Simulation summary

1. rhombohedral BrMgNZn [R3m]: PBE+D3(BJ) unit-cell parameter a 3.353 Å, c 18.30 Å, theoretical density 5.134 g/cm³, mean distance to the closest neighbouring atom 2.286 Å
2. monoclinic Ta₂NbN₃ (tantalum niobium nitride) [Cm], -1% biaxial strain parallel to (001): SevenNet-0 (machine-learned potential) cell volume per atom 10.9 Å^3/atom
3. trigonal zinc sulfide [P3m1]: PET-MAD-S 1.6+D3(BJ) (machine-learned potential) cell volume per atom 19.3 Å^3/atom [observed: ZnS (10-layer polytype, P63mc): volume 19.76 Å³/atom (diffraction)]
4. MoSTe [F-43m]: PBE (remark: doubtful: the average over energy may be far from the value at the Fermi level itself, and can even change the other way) electronic DOS in a window of about ±0.4 eV centered on the Fermi energy 0.697 states/eV per atom
5. rhombohedral Zr₃NbC₄ (zirconium niobium carbide) [R3̄m], +1% biaxial strain parallel to (0001): PBEsol out-of-plane strain ε⊥ for the (0001) orientation -0.601 %
6. Li2Ag4ZnPb [R-3m]: PBE cell volume per atom 18.0 Å^3/atom
7. Mo2ReS6 [P3m1], at 1 GPa: PBE+D3(BJ) (remark: doubtful) highest spin magnetic moment among all atomic sites 0.000 Bohr magnetons
8. trigonal ordered W₀.₅Mo₀.₅Al₅ [P312], +2% biaxial strain parallel to (0001): PBE unit-cell parameter a 5.010 Å, c 8.802 Å, theoretical density 4.771 g/cm³, mean distance to the closest neighbouring atom 2.755 Å, d_min(Al–first shell) 2.748 Å, d_max from Al to its first coordination shell 2.953 Å
9. KZnLaH6 [P3m1], +4.5% shear strain between [0001] and [1-100]: PBEsol frequency of the lowest Γ-point optical mode (negative values denote imaginary frequencies) 115.1 1/cm, mean high-frequency relative permittivity 6.955
10. γ-germanium nitride: PBE calculated bandgap energy 1.85 eV
11. rhombohedral Al₂Bi₂Ga₃P₃ [R3m]: WC (remark: doubtful: it includes the strain energy of another functional's geometry) formation energy per atom -0.09 eV/atom
12. monoclinic Ge₃N₈Si₂Sn [Pm], +1% biaxial strain parallel to (010): MACE-MPA-0+D3(BJ) (machine-learned potential) cell volume per atom 12.5 Å^3/atom
13. rhombohedral AsBi₂Cl₂Cu₂N [R3m], at 1.5 gigapascals: rVV10 calculated bandgap energy 0.00 eV
14. monoclinic FeOsBi₂I₂ (iron osmium bismuth iodide) [P2/m]: PBE (remark: doubtful: it includes the strain energy of another functional's geometry) formation energy per atom 0.40 eV/atom
15. 2H-copper aluminum oxide [P6₃/mmc], at 5 gigapascals: PBEsol change in cell volume -2.691 %
16. PbCd5S2Se4 [Cm], +0.75% uniaxial strain along [010]: r2SCAN strain energy 0.165 meV atom⁻¹, tension-positive uniaxial stress 0.295 GPa
17. tetragonal IKO₄ [I4₁/a]: MS2 (remark: doubtful: it includes the strain energy of another functional's geometry) formation energy per atom -0.62 eV/atom [observed: formation enthalpy -467.2 kJ/mol (298 K)]
18. trigonal C₂PbSi [P3m1], -1.5% biaxial (101̄0) strain at constant perpendicular cell length: PBE (remark: without LO-TO splitting) top zone-centre optical mode 812 1/cm
19. antifluorite magnesium stannide [Fm3̄m]: CHGNet 0.3.0 (machine-learned potential) cell volume per atom 26.4 Å^3/atom [observed: volume 25.73 Å³/atom (diffraction)]
20. GaAlBN3 [Cm], at 8 GPa: r2SCAN+D3(BJ) calculated bandgap energy 1.86 eV
21. tetragonal In₂MnSnTe₄ (indium manganese tin telluride) [I4̄2m], +1.6% biaxial strain parallel to (001): PBE total magnetic moment per atom 0.00 μ_B/atom
22. B32 lithium aluminide, under uniaxial strain of +1% in the [001] direction: PBE+D3(BJ) (remark: without LO-TO splitting) top zone-centre optical mode 396 1/cm
23. NiSnO3 [R-3]: PBE (remark: doubtful) reciprocal of the direction-averaged inverse hole effective mass 6.628 m₀
24. Li4SnH4 [I4/m]: LDA calculated bandgap energy 0.00 eV